Computed values

formula; symmetry; system; measured; method; remark; result
AuSb; I4/mmm, no. 139; -; -; r²SCAN; doubtful; resistivity times mean free path, ρλ (along c) 19.83 10⁻¹⁶ Ω m²
SiC; P3m1, no. 156; -1.5% uniaxial strain along [11-20]; unstrained SiC (3C (zinc blende), F-43m): highest zone-centre phonon = 797.5 cm⁻¹ (292 K, FTIR reflectance); PET-OMAD-S (machine-learned potential); without LO-TO splitting; highest zone-center phonon 916 cm⁻¹
Sr2IrCd; Cm, no. 8; +1.5% biaxial strain in the (001) plane; -; HSE; -; volume 36.3 Å³ per atom
BaAg3Pb; I4mm, no. 107; -; -; WC; -; formation energy -0.18 eV per atom
HfIr2In; I4/mmm, no. 139; -; -; PET-OMAD-S (machine-learned potential); -; "elastic constant C44 111.8 GPa; Poisson's ratio (Hill average) 0.298; longitudinal speed of sound in a polycrystal 4.490 km/s; transverse speed of sound in a polycrystal 2.407 km/s; elastic Debye temperature 313.7 K"
CsNa4CuO2Se; P4/mmm, no. 123; -; -; MACE-MPA-0 (machine-learned potential); -; bulk modulus 34 GPa
NaCdPO4; I-4, no. 82; -1.5% biaxial strain in the (100) plane; -; MACE-MPA-0 (machine-learned potential); -; "energy relative to the unstrained cell 1.622 meV/atom; mean in-plane stress, positive in tension -1.090 GPa"
Hf6Sc2In; Immm, no. 71; -; -; LDA; doubtful: it includes the strain energy of another functional's geometry; formation energy -0.03 eV per atom
YSn2N3; I4/mmm; -; -; rev-vdW-DF2; -; formation energy -0.36 eV per atom
In5PN2Sb2; C2/m, no. 12; -; -; PET-OMat-S (machine-learned potential); -; formation energy 0.27 eV per atom
Li3AgCl4; R3m, no. 160; -; -; HSE; without LO-TO splitting; highest zone-center phonon 408 cm⁻¹
Ba2AlO3Br; P4/nmm; -; -; MACE-MPA-0+D3(BJ) (machine-learned potential); without LO-TO splitting; highest zone-center phonon 695 cm⁻¹
TiRhCu; C2/c, no. 15; -; -; MACE-MPA-0 (machine-learned potential); -; volume 14.1 Å³ per atom
Ba3SrCa2F6; C2/m, no. 12; -; -; r²SCAN; -; "highest zone-centre vibration of the computed cell 301.3 cm⁻¹; energy of mixing from BaCaF2 and BaSrF2 in the R-3m structure 1.956 meV/atom"
Hg2Mg4SeTe5; P3m1, no. 156; -0.8% uniaxial strain along [11-20]; -; r²SCAN; -; lowest optical phonon at the zone centre (negative if imaginary) 15.75 cm⁻¹
RbIrS2; R-3m, no. 166; -; -; r²SCAN; -; "density 6.712 g/cm³; mean distance to the nearest neighbour 2.623 Å; lattice constant a 3.734 Å; lattice constant c 21.00 Å; mean distance from the Rb site to its 6 nearest neighbours 3.222 Å"
ScAlN2; R-3m, no. 166; +3% biaxial strain in the (0001) plane; -; HSE; -; calculated band gap 1.57 eV
HgSn4SeTe4; I4mm, no. 107; -; -; r²SCAN; doubtful: the cells may differ in a second way, such as a distortion that only some of them made, so their differences needn't come from the stated change; lowest optical phonon at the zone centre (negative if imaginary) -58.89 cm⁻¹
In3P2As; P-3m1; +1% uniaxial strain along [0001]; -; GGA-PBEsol; -; volume 21.1 Å³ per atom
beta-KrF2; P42/mnm, no. 136; at 2 GPa; -; r²SCAN+rVV10; -; volume 17.6 Å³ per atom
CdTiWO6; P312, no. 149; -; -; GGA-PBEsol; -; "hole mass (harmonic mean over directions) 0.960 m_e; shear modulus (Hill average) 52.36 GPa; Young's modulus (Hill average) 138.6 GPa; elastic constant C11 281.4 GPa; elastic constant C12 146.3 GPa"
Ba3CaP4As4; Cm, no. 8; -; -; MACE-MPA-0 (machine-learned potential); doubtful: it relaxed to a cell whose proportions differ from the given one's by over 8%; volume 26.9 Å³ per atom
PtPd2; I4/mmm; -; -; r²SCAN; -; volume 15.1 Å³ per atom
Rb2Mg2PSb; P4mm, no. 99; -; -; GGA-PBEsol; -; formation energy -0.58 eV per atom
HfZr3S8; Pm; -; -; HSE06+D3(BJ); -; bulk modulus 46 GPa
K3ZnF6; P-1, no. 2; -; -; PET-MAD-S 1.6 (machine-learned potential); -; volume 16.2 Å³ per atom
Sb3PS2Se4; Cm, no. 8; -; -; MACE-MPA-0+D3(BJ) (machine-learned potential); -; formation energy -0.21 eV per atom
MgHfO3; Cmcm, no. 63; -; -; GGA-PBEsol; -; electron effective mass 0.75 electron masses
YScO4; Cm, no. 8; +1% biaxial strain in the (010) plane; -; GGA-PBEsol; -; "energy relative to the unstrained cell 1.564 meV/atom; mean in-plane stress, positive in tension 2.198 GPa"
GdYO2F2; C2/m; -; -; BEEF-vdW; -; largest spin moment on one atom 6.759 μB
Sr2ThCu2S5; C2/m; -; -; HISS+SOC; -; electron effective mass 0.55 electron masses
Rb2AgRhF6; Fm-3m, no. 225; -; -; r²SCAN+D3(BJ); -; static dielectric constant 7.2